[PBEsol] TiNbSi4 (F222, #22) (remark: doubtful: it includes the strain energy of another functional's geometry): formation energy = -0.67 eV/atom
[LDA] Si, (110) face, hydrogen-terminated film, 11.5 Å thick: electron affinity = 3.93 eV
[SevenNet-l3i5 (machine-learned potential)] GaInO3 (R32, #155): volume = 11.6 Å³/atom; vs measured: GaInO3 (P63/mmc): volume = 11.42 Å³/atom (diffraction)
[optB88-vdW] TiN (I4/mmm, #139), +2.25% biaxial strain in the (001) plane: density of states within about 0.4 eV of the Fermi level = 0.460 states/eV per atom
[r2SCAN] perovskite LaScO3, neutral Sc vacancy (V_Sc), 40-atom host supercell, chemical potentials taken from the elemental phases (remark: doubtful: it includes the strain energy of another functional's geometry): formation energy = 14.66 eV
[PBEsol] Al2CTe (R3m, #160), (11-20) face, slab thickness = 9.1 Å: computed band gap = 0.43 eV
[r2SCAN] InAlPAs (Pmm2, #25): shear modulus (Hill average) = 38.64 GPa, Young's modulus (Hill average) = 98.44 GPa, Poisson's ratio (Hill average) = 0.274, longitudinal speed of sound in a polycrystal = 5.401 km/s, transverse speed of sound in a polycrystal = 3.015 km/s, elastic Debye temperature = 345.5 K
[PBEsol] rock-salt InN (Fm-3m, #225), neutral In-on-N antisite defect (In_N), simulation box of 32 atoms (remark: doubtful): density of states within about 0.4 eV of the Fermi level = 0.225 states/eV per atom
[PBE] PtNiGeSi (Pmn21, #31), (100) face, slab thickness = 10.7 Å (remark: doubtful: it includes the strain energy of another functional's geometry): surface energy = 1.43 J/m2
[HSE06] ScInN2 (P4/mmm, #123): computed smallest direct gap = 2.261 eV
[r2SCAN] YbTe (Fm-3m, #225), (001) face, slab thickness = 12.5 Å (remark: 4f levels left out): electron affinity = 2.91 eV
[PBE+D3(BJ)] SnZnSe2 (R3m, #160): lowest optical phonon at the zone centre (negative if imaginary) = 36.43 cm⁻¹